DFT results

WAu₇ in I4/mmm, tetragonal; PET-OMat-S (machine-learned potential); ΔEf 0.25 eV/atom
C₃H₆O in P2₁/c, monoclinic; rVV10; volume 8.1 Å³/atom [measured: volume 8.91 Å³/atom (100 K, diffraction)]
Li₂SrCrO₄ in I4̄2m, tetragonal; PBEsol; net magnetic moment μ 0.25 μB per atom
NaCdI₃ in R3̄, rhombohedral; PBEsol; Voigt–Reuss–Hill shear modulus 6.23 GPa; Young's modulus (Voigt–Reuss–Hill average) 16.88 GPa; elastic constant C11 29.47 GPa; elastic constant C12 16.45 GPa; elastic constant C13 14.31 GPa
Nb₈Re in I4/mmm, tetragonal; r2SCAN; volume 17.6 Å³/atom
Ta₄Pt₅Pd in P4/mmm, tetragonal, +4.5% uniaxial strain along [100], other dimensions held; HSE06 (remark: doubtful); strain energy 39.85 meV atom⁻¹
Zr₂ZnC in P6₃/mmc, hexagonal; PET-MAD-S 1.6 (machine-learned potential); elastic constant C44 41.12 GPa; VRH Poisson's ratio 0.261; longitudinal acoustic velocity (polycrystalline average) 5.557 km s⁻¹; vt (polycrystal) 3.159 km s⁻¹; elastic-constant Debye temperature TD 407.6 K
silver antimony telluride in Amm2, orthorhombic; LDA; N(E) within ~0.2 eV of EF 0.436 states/eV per atom; average band velocity magnitude at EF 6.648 10⁵ m/s
ordered PbMg₃Se₂Te₁.₅S₀.₅ in Fmm2, orthorhombic; HSE06; maximum distance from Te to its first-shell neighbors 3.062 Å
Mn₃Ge in Pm3̄n, cubic, on the lattice of Mo3Ge; rev-vdW-DF2; net magnetic moment μ 2.44 μB per atom [measured: unstrained Mn3Ge (D0_22, I4/mmm): saturation moment per atom 0.23 μB (298 K, composition Mn3.4Ge)]
carbon diselenide in Cmce, orthorhombic; HSE06; calculated band gap 2.57 eV
NpS in Fm-3m; r2SCAN (remark: doubtful; without LO-TO splitting); highest optical phonon frequency at Γ 267 cm-1
P₄SeO₇ in P1̄, triclinic, at 6 GPa; rev-vdW-DF2 (remark: doubtful); directionally averaged hole effective mass (harmonic mean) 2.245 m_0
Ga4Al2P3As3 in Pm, +1.2% uniaxial strain along [100]; GFN1-xTB (tight binding); volume 22.7 Å³/atom
LiSc2BiO6 in R3, R3 order with 12% unlike pairs; r2SCAN; ΔEf -2.48 eV/atom
nickel tantalate in P4₂/mnm, tetragonal; r2SCAN; net magnetic moment μ 0.22 μB per atom
Mg₄Nb₂O₉ in P6₃/m, hexagonal; rVV10; calculated band gap 3.99 eV
CaFeIrGe₂ in I4̄m2, tetragonal; HISS; net magnetic moment μ 0.43 μB per atom
Pb₃Sn₂HgSe₆ in C2/m, monoclinic; r2SCAN; volume 28.0 Å³/atom
CdPbSSe in R3m, rhombohedral; HSE06; calculated Eg^dir 1.522 eV
MgHfTiO₅ in Cmc2₁, orthorhombic, +0.8% biaxial strain in the (001) plane; r2SCAN; directionally averaged hole effective mass (harmonic mean) 1.062 m_0; strain energy 1.625 meV atom⁻¹; mean in-plane stress σ∥ (positive = tensile) 2.944 GPa
In₂Sc₃Ga₂P₇ in I4mm, tetragonal; MACE-MPA-0 (machine-learned potential); wavenumber of the lowest-lying optical phonon at the Brillouin zone centre (negative if imaginary) -49.52 cm-1
Au₂CdGeS₄ in Pmn2₁, orthorhombic, +0.8% biaxial strain in the (100) plane; PBEsol; strain energy 0.411 meV atom⁻¹; mean in-plane stress σ∥ (positive = tensile) 0.446 GPa
LaCuGa₃ in I4mm, tetragonal, +2% uniaxial strain along [110]; PBEsol; volume 18.7 Å³/atom [measured: unstrained LaCuGa3 (I4mm): volume 19.17 Å³/atom (293 K, diffraction)]
Mg₂Pb₅S₅Se₂ in R3m, rhombohedral; PBEsol; ΔEf -0.75 eV/atom
La₄Zn₂Ga in R3̄m, rhombohedral; PET-MAD-S 1.6 (machine-learned potential); Voigt–Reuss–Hill shear modulus 7.95 GPa; Young's modulus (Voigt–Reuss–Hill average) 22.08 GPa; elastic constant C11 46.30 GPa; elastic constant C12 34.71 GPa; elastic constant C13 21.05 GPa; elastic constant C33 52.53 GPa
Ti₃Pt₂NiSi₃ in P3m1, trigonal, +2% uniaxial strain along [11-20]; r2SCAN (remark: doubtful); me* 2.13 m_0
KB2AsO6 in R-3; HSE06; density ρ 3.314 g/cc; mean nearest-neighbour (NN) spacing 1.557 Å; a 4.686 Å; unit cell dimension c 18.31 Å; average As-site bond length (6 nearest neighbors) 1.823 Å
Mn₃AuN in P4̄m2, tetragonal; HSE06; highest spin moment of any atom 3.889 μ_B
As₂O₂Se in I4/mmm, tetragonal; PBEsol; N(E) within ~0.2 eV of EF 0.065 states/eV per atom
NbCoSn in P6̄2m, hexagonal; PBEsol; volume 15.9 Å³/atom [measured: NbCoSn (F-43m): volume 17.57 Å³/atom (diffraction)]
MgSc₂Fe in P4/mmm, tetragonal; MACE-MPA-0 (machine-learned potential); ΔEf -0.12 eV/atom